GGA-PBEsol predicts that Ru4PbSi3 in R3 (remark: doubtful) has a G$_{VRH}$ of 83.82 GPa, a Young's modulus (Voigt–Reuss–Hill average) of 219.8 GPa, a stiffness matrix element C11 of 317.7 GPa, a stiffness matrix element C12 of 146.1 GPa, a stiffness matrix element C13 of 129.2 GPa and a stiffness matrix element C33 of 300.5 GPa.
PET-OMat-S (machine-learned potential) gives Zn2NCl in P3m1 a G$_{VRH}$ of 15.62 GPa, a Young's modulus (Voigt–Reuss–Hill average) of 41.63 GPa, a stiffness matrix element C11 of 123.3 GPa, a stiffness matrix element C12 of 54.22 GPa, a stiffness matrix element C13 of 8.70 GPa and a stiffness matrix element C33 of 46.32 GPa.
CHGNet 0.3.0 (machine-learned potential) gives zinc-blende CuCl in F-43m (started as zinc blende) a G$_{VRH}$ of 5.39 GPa, a Young's modulus (Voigt–Reuss–Hill average) of 15.71 GPa, an energy relative to wurtzite of -1.77 meV/atom, a Hill-averaged Poisson ratio of 0.458, an aggregate compressional wave velocity V$_P$ of 4.076 km s⁻¹ and a speed of sound (shear waves, polycrystal) of 1.136 km s⁻¹. As measured, it has a shear modulus of 8.78 GPa (zincblende, Hill average from single-crystal stiffnesses, ultrasonic pulse), a Young's modulus of 24.8 GPa, a Poisson's ratio of 0.396 (zincblende, Hill average from single-crystal stiffnesses, ultrasonic pulse), a longitudinal speed of sound of 3.512 km/s (zincblende, Hill average from single-crystal stiffnesses, ultrasonic pulse) and a transverse speed of sound of 1.456 km/s (zincblende, Hill average from single-crystal stiffnesses, ultrasonic pulse).
EAM (force field) gives W$_4$Ta$_3$ in C2/m, no. 12 a G$_{VRH}$ of 111.9 GPa and a Young's modulus (Voigt–Reuss–Hill average) of 292.9 GPa.
PET-OMat-S (machine-learned potential) gives ordered PdGe$_{0.5}$Si$_{0.5}$ in P2$_1$, no. 4 a G$_{VRH}$ of 22.61 GPa and a Young's modulus (Voigt–Reuss–Hill average) of 63.51 GPa.
SevenNet-l3i5 (machine-learned potential) predicts that SrHfO$_2$F$_2$ in R3m, no. 160 has a G$_{VRH}$ of 48.78 GPa, a Young's modulus (Voigt–Reuss–Hill average) of 128.9 GPa, a stiffness matrix element C11 of 182.1 GPa, a stiffness matrix element C12 of 113.0 GPa, a stiffness matrix element C13 of 81.61 GPa and a stiffness matrix element C33 of 171.3 GPa.
SevenNet-l3i5 (machine-learned potential) predicts that Sn$_3$Ge$_2$SiN$_8$ in Pm, no. 6 has a G$_{VRH}$ of 46.19 GPa and a Young's modulus (Voigt–Reuss–Hill average) of 118.8 GPa.
MACE-MPA-0 (machine-learned potential) predicts that Mn2Co3Pd3 in P-4m2 has a G$_{VRH}$ of 65.88 GPa, a Young's modulus (Voigt–Reuss–Hill average) of 173.4 GPa, a stiffness matrix element C11 of 199.5 GPa, a stiffness matrix element C12 of 137.3 GPa, a stiffness matrix element C13 of 130.3 GPa and a stiffness matrix element C33 of 222.8 GPa.
LDA gives MgGeN$_2$ (magnesium germanium nitride) in P3m1, no. 156 a G$_{VRH}$ of 78.04 GPa, a Young's modulus (Voigt–Reuss–Hill average) of 198.3 GPa, a stiffness matrix element C11 of 266.4 GPa, a stiffness matrix element C12 of 99.90 GPa and a stiffness matrix element C13 of 65.09 GPa.
SevenNet-l3i5+D3(BJ) (machine-learned potential) gives 4H-ZnS in P63mc (started as P63mc (form 1)) a G$_{VRH}$ of 29.18 GPa, a Young's modulus (Voigt–Reuss–Hill average) of 77.63 GPa, a stiffness matrix element C11 of 117.6 GPa, a stiffness matrix element C12 of 62.06 GPa, a stiffness matrix element C13 of 47.66 GPa and a stiffness matrix element C33 of 135.2 GPa. Experimentally, ZnS (sphalerite, F-43m) has a shear modulus of 32.3 GPa (isotropic polycrystal average). Experimentally, ZnS (zincblende, F-43m) has a Young's modulus of 75 GPa.
GGA-PBE gives cubic PbTiO3 in Pm-3m a G$_{VRH}$ of 91.90 GPa, a Young's modulus (Voigt–Reuss–Hill average) of 234.5 GPa, a stiffness matrix element C11 of 284.2 GPa, a stiffness matrix element C12 of 119.2 GPa and a stiffness matrix element C44 of 98.79 GPa. In experiments on it, the C11 is 234 GPa (cubic paraelectric, 783 K) and the C44 is 62 GPa (cubic paraelectric, 783 K). In experiments on PbTiO3 (P4mm), the Young's modulus is 81 GPa (298 K).
AM05 predicts that CsLiWO$_4$ (lithium cesium tungstate) in F$\bar{4}$3m, no. 216 has a G$_{VRH}$ of 9.02 GPa, a Young's modulus (Voigt–Reuss–Hill average) of 25.08 GPa, a stiffness matrix element C11 of 41.73 GPa, a stiffness matrix element C12 of 35.87 GPa and a stiffness matrix element C44 of 18.29 GPa.
GGA-PBE predicts that Sn$_3$STe$_2$ in P$\bar{3}$m1, no. 164 (in the unit cell of Pb$_3$STe$_2$) has a G$_{VRH}$ of 21.88 GPa, a Young's modulus (Voigt–Reuss–Hill average) of 53.19 GPa, a stiffness matrix element C11 of 57.28 GPa, a stiffness matrix element C12 of 17.46 GPa, a stiffness matrix element C13 of 19.54 GPa and a stiffness matrix element C33 of 52.60 GPa.
PET-OMat-S (machine-learned potential) gives B2 ZrRu in Pm-3m a G$_{VRH}$ of 80.87 GPa, a Young's modulus (Voigt–Reuss–Hill average) of 211.1 GPa, a stiffness matrix element C11 of 343.5 GPa, a stiffness matrix element C12 of 98.81 GPa, a stiffness matrix element C44 of 60.93 GPa and a Hill-averaged Poisson ratio of 0.305.
GGA-PBEsol gives YInO$_3$ (yttrium indate) in R32, no. 155 a G$_{VRH}$ of 59.69 GPa, a Young's modulus (Voigt–Reuss–Hill average) of 158.9 GPa, a stiffness matrix element C11 of 260.9 GPa, a stiffness matrix element C12 of 137.4 GPa and a stiffness matrix element C13 of 111.0 GPa.
PET-OMat-S (machine-learned potential) predicts that Nb$_6$C$_5$N in C2/m, no. 12 has a G$_{VRH}$ of 157.0 GPa and a Young's modulus (Voigt–Reuss–Hill average) of 396.3 GPa.
PET-MAD-S 1.6 (machine-learned potential) predicts that ordered AlAs$_{0.5}$Sb$_{0.5}$ in R3m, no. 160 has a G$_{VRH}$ of 31.90 GPa, a Young's modulus (Voigt–Reuss–Hill average) of 80.77 GPa, a stiffness matrix element C11 of 103.2 GPa, a stiffness matrix element C12 of 35.41 GPa, a stiffness matrix element C13 of 30.76 GPa and a stiffness matrix element C33 of 118.0 GPa.
GGA-PBE gives ordered In$_{0.5}$Ga$_{0.5}$Sb in P3m1, no. 156 (remark: doubtful) a G$_{VRH}$ of 22.59 GPa, a Young's modulus (Voigt–Reuss–Hill average) of 56.95 GPa, a stiffness matrix element C11 of 71.55 GPa, a stiffness matrix element C12 of 26.06 GPa, a stiffness matrix element C13 of 18.68 GPa and a stiffness matrix element C33 of 86.94 GPa.
GGA-PBE gives RbGeBr$_3$ (rubidium germanium tribromide) in Pm$\bar{3}$m, no. 221 (in the unit cell of RbSnBr$_3$) a G$_{VRH}$ of 7.31 GPa, a Young's modulus (Voigt–Reuss–Hill average) of 17.62 GPa, a stiffness matrix element C11 of 20.95 GPa, a stiffness matrix element C12 of 4.49 GPa and a stiffness matrix element C44 of 6.75 GPa.
PET-OMat-S (machine-learned potential) gives Ag$_4$AuCuSn$_2$ in Amm2, no. 38 a G$_{VRH}$ of 11.63 GPa, a Young's modulus (Voigt–Reuss–Hill average) of 33.18 GPa, a Hill-averaged Poisson ratio of 0.426, an aggregate compressional wave velocity V$_P$ of 2.973 km s⁻¹, a speed of sound (shear waves, polycrystal) of 1.064 km s⁻¹ and a Debye temperature from elastic constants of 135.4 K.
EAM (force field) predicts that B2 cobalt monoaluminide in Pm$\bar{3}$m, no. 221 has a G$_{VRH}$ of 30.30 GPa, a Young's modulus (Voigt–Reuss–Hill average) of 84.42 GPa, a stiffness matrix element C11 of 140.5 GPa, a stiffness matrix element C12 of 126.8 GPa, a stiffness matrix element C44 of 71.39 GPa and a Hill-averaged Poisson ratio of 0.393. Experiment gives it a Young's modulus of 294 GPa (B2).
PET-MAD-S 1.6 (machine-learned potential) predicts that Ga$_3$As$_2$Sb in I$\bar{4}$m2, no. 119 has a G$_{VRH}$ of 37.21 GPa, a Young's modulus (Voigt–Reuss–Hill average) of 92.01 GPa, a stiffness matrix element C11 of 114.0 GPa, a stiffness matrix element C12 of 19.70 GPa, a stiffness matrix element C13 of 40.80 GPa and a stiffness matrix element C33 of 92.89 GPa.
EAM (force field) gives AlAgCu in Imma, no. 74 a G$_{VRH}$ of 27.18 GPa and a Young's modulus (Voigt–Reuss–Hill average) of 74.80 GPa.
EAM (force field) gives CoPt in Imm2 a G$_{VRH}$ of 66.69 GPa and a Young's modulus (Voigt–Reuss–Hill average) of 182.7 GPa. As measured, CoPt (phase not stated) has a Young's modulus of 196.13 GPa (tempered after quenching, partly ordered).
GGA-PBEsol predicts that NbFeSb (niobium iron antimonide) in F$\bar{4}$3m, no. 216 has a G$_{VRH}$ of 88.51 GPa, a Young's modulus (Voigt–Reuss–Hill average) of 228.8 GPa, a stiffness matrix element C11 of 341.1 GPa, a stiffness matrix element C12 of 105.5 GPa and a stiffness matrix element C44 of 73.01 GPa.
MACE-MPA-0 (machine-learned potential) predicts that HfWO$_5$ in Pmn2$_1$, no. 31 has a G$_{VRH}$ of 66.93 GPa, a Young's modulus (Voigt–Reuss–Hill average) of 177.8 GPa, a Hill-averaged Poisson ratio of 0.329, an aggregate compressional wave velocity V$_P$ of 6.066 km s⁻¹, a speed of sound (shear waves, polycrystal) of 3.066 km s⁻¹ and a Debye temperature from elastic constants of 417.4 K.
GGA-PBE predicts that ScSi$_3$ in Pm$\bar{3}$m, no. 221 (in the unit cell of ScGa$_3$) has a G$_{VRH}$ of 25.49 GPa, a Young's modulus (Voigt–Reuss–Hill average) of 66.37 GPa, a stiffness matrix element C11 of 79.77 GPa, a stiffness matrix element C12 of 43.89 GPa, a stiffness matrix element C44 of 32.25 GPa and a Hill-averaged Poisson ratio of 0.302.
PET-OMAD-S (machine-learned potential) predicts that WZr2SnS8 in C2/m has a G$_{VRH}$ of 22.60 GPa and a Young's modulus (Voigt–Reuss–Hill average) of 54.81 GPa.
PET-OMAD-S (machine-learned potential) predicts that W5Mo2C7 in Cm has a G$_{VRH}$ of 241.9 GPa, a Young's modulus (Voigt–Reuss–Hill average) of 591.3 GPa, a Hill-averaged Poisson ratio of 0.222, an aggregate compressional wave velocity V$_P$ of 7.007 km s⁻¹, a speed of sound (shear waves, polycrystal) of 4.188 km s⁻¹ and a Debye temperature from elastic constants of 634.6 K.
SevenNet-l3i5 (machine-learned potential) predicts that KLaTa$_2$O$_6$ in P4/mmm, no. 123 has a G$_{VRH}$ of 66.65 GPa, a Young's modulus (Voigt–Reuss–Hill average) of 178.3 GPa, a stiffness matrix element C11 of 339.3 GPa, a stiffness matrix element C12 of 97.25 GPa, a stiffness matrix element C13 of 97.58 GPa and a stiffness matrix element C33 of 386.8 GPa.
GGA-PBE gives monoclinic hafnium(IV) oxide a G$_{VRH}$ of 94.98 GPa, a Young's modulus (Voigt–Reuss–Hill average) of 245.7 GPa, an E − E(P42/nmc) of -53.35 meV/atom, a Hill-averaged Poisson ratio of 0.293 and an aggregate compressional wave velocity V$_P$ of 5.743 km s⁻¹. As measured, it has a shear modulus of 109.2 GPa (powder, sonic resonance at room temperature) and a Young's modulus of 246 GPa (monoclinic, ceramic, 298 K). As measured, HfO2 (phase not stated) has a Poisson's ratio of 0.2.
PET-MAD-S 1.6 (machine-learned potential) predicts that rock-salt GeSe in Fm-3m has a G$_{VRH}$ of 37.18 GPa, a Young's modulus (Voigt–Reuss–Hill average) of 91.88 GPa, a stiffness matrix element C11 of 154.6 GPa, a stiffness matrix element C12 of 9.58 GPa, a stiffness matrix element C44 of 22.94 GPa and a Hill-averaged Poisson ratio of 0.236.